According to PET-OMat-S (machine-learned potential), Ga2ZrLuLa in I-4m2, tetragonal has a formation energy of -0.39 eV/atom. At the PBEsol level, rhombohedral FeLaO3 (remark: doubtful) shows a volume of 11.2 Å³/atom. In experiments on FeLaO3 (Pnma), the volume is 12.10 Å³/atom (50 K, diffraction). According to r2SCAN+D4, Bi4Se3 in R-3m, rhombohedral (with the lattice vectors of Sb4Se3) has a density of states within about 0.4 eV of the Fermi level of 0.150 states/eV per atom. At the HSE06 level, SiC in C2/m, monoclinic (-3.6% uniaxial deformation along [100]) shows a lowest optical phonon at the zone centre (negative if imaginary) of 224.3 cm⁻¹. At the PBEsol level, Ag2Rh3Sb in P-3m1, trigonal ((0001) in-plane biaxial strain of +2.4%, no out-of-plane cell relaxation) shows a lowest optical phonon at the zone centre (negative if imaginary) of 71.16 cm⁻¹. According to PBEsol, RuLaCa2O6 in P-1, triclinic (remark: not the ground state) has a volume of 13.6 Å³/atom. At the rVV10 level, P in R-3m (at 4 GPa) (remark: without LO-TO splitting) shows a highest zone-center phonon of 579 cm-1. As measured, P (orthorhombic A17 black phosphorus, Cmce) at ambient pressure has a highest zone-centre phonon of 467 cm⁻¹ (Raman). According to PBEsol, SnW2P in P4mm, tetragonal has an elastic constant C13 of 110.8 GPa, an elastic constant C33 of 264.9 GPa, an elastic constant C44 of 124.2 GPa, a Poisson's ratio (Hill average) of 0.228, a longitudinal speed of sound in a polycrystal of 5.023 km/s and a transverse speed of sound in a polycrystal of 2.982 km/s. According to PBEsol+D3(BJ), AlAgAu5 in P4/mmm, tetragonal (remark: doubtful) has a density of states within about 0.2 eV of the Fermi level of 0.326 states/eV per atom. At the PET-OMAD-S (machine-learned potential) level, InGaSb2 in Pmm2 shows a volume of 25.1 Å³/atom. According to HSE06, Li3Ba2Ge in R-3m, rhombohedral (with the lattice vectors of Ba2Mg3Ge) has a calculated band gap of 0.00 eV. At the r2SCAN level, NaCl-type BaO shows a lattice constant a of 5.544 Å, a density of 5.977 g/cm³, a mean distance to the nearest neighbour of 2.772 Å, a shortest distance from O to its first shell of neighbours of 2.772 Å and a longest distance from O to its first shell of neighbours of 2.772 Å. Experimentally, it has a = 5.523 Å (face-centred cubic) and a density of 6.09 g/cm³ (halite, calculated from molar volume). According to PBEsol, Al2MgSe4 in P-42m, tetragonal (remark: doubtful) has a hole mass (harmonic mean over directions) of 0.844 m_e. According to r2SCAN, W2TaTi in F-43m, cubic has a resistivity at 300 K of 12.1 μΩ cm. According to PBE0-1/3, Fr2K2OCl2 in I4/mmm has a volume of 34.8 Å³/atom. At the rev-vdW-DF2 level, PbF3 in Fm-3m (remark: doubtful: it includes the strain energy of another functional's geometry) shows a formation energy of -2.17 eV/atom. At the r2SCAN+D3(BJ) level, Ga2RaBr6 in R3, rhombohedral (remark: doubtful) shows a hole mass (harmonic mean over directions) of 2.343 m_e. According to HSE06, MgHgS2 in R3m (on the lattice of MgCdS2) has a calculated smallest direct gap of 1.749 eV. At the r2SCAN level, AuNi7 in Fm-3m shows a magnetic moment of 0.66 μB/atom. According to LDA, AgNi2W in P4/mmm, tetragonal has a volume of 12.8 Å³/atom. At the PBEsol level, AlGaIn3As5 in Imm2, orthorhombic shows a formation energy of -0.25 eV/atom. According to r2SCAN, CsGeSb in P3m1 has a volume of 36.3 Å³/atom. According to HSE06, α-Sn in Fd-3m, cubic (ε_biax = +2.4% in the (001) plane) has a volume of 36.1 Å³/atom. When unstrained Sn (Fd-3m) is measured, the volume is 34.19 Å³/atom (diffraction). According to MACE-MPA-0 (machine-learned potential), ScAgZn2 in F-43m has a bulk modulus of 78 GPa. At the PBEsol level, WInN3 in P2_1/m, monoclinic shows a volume of 15.2 Å³/atom. According to r2SCAN, ZnCd2SSe2 in P3m1, trigonal has a volume of 25.6 Å³/atom. According to HSE06, Al2AuY in Cmcm, orthorhombic (remark: doubtful: it includes the strain energy of another functional's geometry) has a formation energy of -0.75 eV/atom. According to PET-OMat-S (machine-learned potential), CdCa4As in P4/mmm, tetragonal has a shear modulus (Hill average) of 11.21 GPa, a Young's modulus (Hill average) of 29.66 GPa, an elastic constant C11 of 38.45 GPa, an elastic constant C12 of 30.34 GPa, an elastic constant C13 of 15.41 GPa and an elastic constant C33 of 51.62 GPa. According to HSE06, ScMg2Ge in P4/mmm, tetragonal (remark: without LO-TO splitting) has a highest zone-center phonon of 311 cm-1. According to LDA, NaYIn2Cl6 in R3 has a formation energy of -1.76 eV/atom. According to r2SCAN, Mo2Co3Ni in P-6m2 has a formation energy of 0.27 eV/atom. According to HSE06, CuPdAsSe in P4/nmm, tetragonal has a formation energy of -0.12 eV/atom.